| Formula | Symmetry | Case | Theory | Remark | Volume [Å³/atom] | experiment |
|---|---|---|---|---|---|---|
| Ba2PbTiO6 | Fm-3m | (001) plane strained biaxially by +2% | PET-OMAD-S (machine-learned potential) | - | 14.4 | - |
| Ga2O2ClBr | Pmm2 | - | SCAN+rVV10 | - | 16.7 | - |
| Sr3VN3 | Cmcm | - | DFT-PBEsol | - | 18.2 | - |
| Ir2PtNi | P4/mmm | - | r²SCAN+rVV10 | - | 13.4 | - |
| Na2Co2TeO6 | C2/m | - | DFT-PBEsol | doubtful: the cells may differ in a second way, such as a distortion that only some of them made, so their differences needn't come from the stated change | 11.8 | - |
| GaAlN2 | P-3m1 | - | r²SCAN+D3(BJ) | - | 10.4 | - |
| RbKNaSb | P-6m2 | - | DFT (LDA) | - | 36.5 | - |
| Li3CrO8 | I-42m | - | DFT-r2SCAN | - | 9.7 | - |
| ZrMnRhGe | F-43m | - | DFT-HSE06 | - | 14.6 | - |
| Cs4Se2TeS3 | P1 | P1 site ordering, fraction of unlike pairs = 25% | DFT-r2SCAN | - | 38.5 | - |
| Sn4Si9C | Cm | -0.8% strain applied along the [001] axis | GFN1-xTB (tight binding) | - | 21.1 | - |
| BaZn2Bi2 | P-3m1 | - | DFT-PBEsol | - | 30.1 | - |
| WMo3S6Se2 | Imm2 | P = 1 GPa | GFN1-xTB (tight binding) | doubtful: it relaxed to a cell whose proportions differ from the given one's by over 8% | 17.7 | - |
| Mg2ZrTiPt4Bi4 | I-4 | - | DFT-PBEsol | - | 22.0 | - |
| beta-MoSi2 | P6222 | -3% uniaxial strain along [0001] | DFT-PBEsol | - | 13.1 | unstrained MoSi2 (I4/mmm): volume 13.42 Å³/atom (diffraction) |
| Nb5In3 | Cmmm | - | DFT-PBEsol | - | 18.6 | - |
| Cd7STe6 | I-4m2 | - | PET-OMat-S (machine-learned potential) | - | 34.7 | - |
| AuRuNiSi3 | Pm | - | MACE-MPA-0 (machine-learned potential) | - | 13.8 | - |
| high-pressure clinoenstatite (MgSiO3) | C2/c | (100) plane strained biaxially by +2% | rigid-ion Morse (force field) | - | 11.3 | unstrained MgSiO3 (Pbca): volume 10.39 Å³/atom (diffraction) |
| ordered Sn0.1Ge0.1Si0.8 | Imm2 | - | DFT-r2SCAN | - | 21.6 | - |
| Nb3Co4Ge4 | Immm | - | DFT-r2SCAN | - | 13.8 | - |
| PtAg6 | R-3m | P = 10 GPa | EAM (force field) | - | 15.6 | - |
| Zr6Co4AgAu | I4/mmm | - | PET-MAD-S 1.6 (machine-learned potential) | - | 17.2 | - |
| In4GaN4As | I-4m2 | - | DFT-r2SCAN | - | 16.8 | - |
| Sc2BiSbO6 | R3 | - | WC | - | 13.4 | - |
| C4H6Cl10Ge4 | P-1 | -0.5% strain applied along the [010] axis | DFT (LDA) | - | 17.4 | - |
| Ga4NPAs2 | P-4m2 | - | DFT-r2SCAN | - | 18.8 | - |
| CH3F | P2_1/c | - | PET-OMat-S+D3(BJ) (machine-learned potential) | - | 9.2 | - |
| La4PdIrSn8 | Cm | - | PET-OMat-S (machine-learned potential) | - | 27.3 | - |
| V5WRu4 | P4/mmm | - | DFT-HSE06 | - | 13.4 | - |
| SrCaCu4O4 | I-4m2 | - | DFT-HSE06 | - | 14.1 | - |
| TaRuCoGa | F-43m | (111) plane strained biaxially by -2% | DFT-PBEsol | - | 13.4 | - |